DFT results

Formula; Symmetry; System; Method; Remark; Result; measured
U2CoPtGe; Pmc21; -; PBEsol; -; formation energy -0.34 eV atom⁻¹; -
CsMnFeCl6; No. 149; -; SOGGA; "not the ground state; doubtful: the gap is so narrow that the bands may be crossed or inverted"; theoretical energy gap 0.04 eV; -
MgZrNi2; P42/mmc; -; r²SCAN; doubtful; ΔE relative to the Fm-3m configuration 65.89 meV/atom; -
Li2Ba2AsBi; Ama2; -; r²SCAN; doubtful: the cell isn't fully relaxed; formation energy -1.10 eV atom⁻¹; -
TiSSe4O12; No. 2; -; LAK; doubtful; electron band mass 1.23 m0; -
VCrP; No. 162; -; HSE06; -; formation energy 0.05 eV atom⁻¹; -
Mg4CuO5; I4/m; -; PBEsol; doubtful; formation energy -2.30 eV atom⁻¹; -
Ba3SiSe; No. 74; -; r²SCAN; -; theoretical minimum vertical band gap 0.500 eV; -
Mn3Al; No. 194; -; PBEsol; not the ground state; "density 6.950 g/cc; ⟨dNN⟩ 2.447 Å; lattice parameter along the a axis 5.087 Å; lattice constant c 4.089 Å; mean bond length between the Al site and its 12 nearest neighbours 2.553 Å"; -
S; P42/mnm; -; r2SCAN+D3(BJ); -; "near-Fermi-level density of states (DOS, window half-width ≈ 0.2 eV) 0.595 states/eV per atom; average electron speed at the Fermi level 4.582 10⁵ m/s"; -
AgZnNbO4; No. 82; (001)-plane biaxial strain: +1.5%; PBEsol; -; "strain-induced change in total energy 0.634 meV/atom; average in-plane stress (σxx + σyy)/2 (tensile > 0) 0.489 GPa"; -
Hf2RuGe2; No. 127; -; r²SCAN; -; K0 175 GPa; -
VMn3Se6; No. 148; (0001)-plane biaxial strain: +0.8%; PBEsol; -; "near-Fermi-level density of states (DOS, window half-width ≈ 0.2 eV) 0.716 states/eV per atom; spin polarization around the Fermi energy -3.76 %; maximum site-projected spin moment 2.914 μ_B; strain-induced change in total energy 0.662 meV/atom; average in-plane stress (σxx + σyy)/2 (tensile > 0) 0.759 GPa"; -
Sc4FePd; No. 123; -; PBEsol; -; "reflectance at 589 nm 48.30 %; refractive index at a wavelength of 589 nm 2.520; k at 589 nm 2.666; refractive index at a wavelength of 193 nm 0.932; k at 193 nm 2.160"; -
YZrPt6; No. 123; -; HISS; -; average volume per atom 16.4 A^3/atom; -
W4MoGe3; No. 140; -; HSE06; -; average volume per atom 14.9 A^3/atom; -
LuAgO2; No. 194; -; PBEsol; -; electron band mass 0.50 m0; -
NaAlO2 (sodium aluminum dioxide); No. 194; cell parameters taken from AgAlO2; PBEsol; doubtful; orientationally averaged effective hole mass (harmonic average) 1.027 m0; -
HfPd7; No. 225; -; HSEsol; -; near-Fermi-level density of states (DOS, window half-width ≈ 0.2 eV) 0.365 states/eV per atom; -
Au5In2Bi2; No. 164; -; MS-B86bl; -; formation energy -0.07 eV atom⁻¹; -
MgBeZn4S6; No. 8; -; r²SCAN; -; average volume per atom 19.1 A^3/atom; -
Cd6Zn2Se5Te3; P3m1; +1.5% shear strain between [0001] and [1-100]; optB88-vdW; doubtful: the gap is so narrow that the bands may be crossed or inverted; theoretical energy gap 0.05 eV; -
U2RhIn8; No. 123; -; TM; not the ground state; "near-Fermi-level density of states (DOS, window half-width ≈ 0.4 eV) 0.706 states/eV per atom; spin polarization around the Fermi energy 31.11 %; maximum site-projected spin moment 2.387 μ_B"; ordered moment = 1.7 μB (single crystal, for U, single-crystal neutron diffraction)
C6N4 (ethenetetracarbonitrile); No. 221; -; HSE06+D3(BJ); -; average volume per atom 6.4 A^3/atom; -
CdFe2O4 (cadmium iron oxide); No. 74; cell parameters taken from MgFe2O4; r²SCAN; -; K0 269 GPa; -
C18H14O2S2; P-1; at 2 GPa; PET-MAD-S 1.6+D3(BJ) (machine-learned potential); without LO-TO splitting; ω_max(Γ) 3216 1/cm; -
ScPd6Sb; No. 123; (100)-plane biaxial strain: -1.2%; SevenNet-l3i5 (machine-learned potential); -; average volume per atom 16.3 A^3/atom; -
Heusler MnRu2Sb; -; -; r²SCAN; -; formation energy -0.24 eV atom⁻¹; -
Cu3AsS3Se; Cm; -; MACE-MPA-0 (machine-learned potential); -; K0 60 GPa; -
Ga2O3 (gallia); No. 194; -; MACE-MPA-0+D3(BJ) (machine-learned potential); -; K0 191 GPa; Ga2O3 (β, C2/m): bulk modulus = 202 GPa
BaCaSb; No. 129; -; LDA (VWN); -; near-Fermi-level density of states (DOS, window half-width ≈ 0.2 eV) 1.619 states/eV per atom; -
FePt6Ag; No. 139; -; EAM (force field); -; K0 275 GPa; -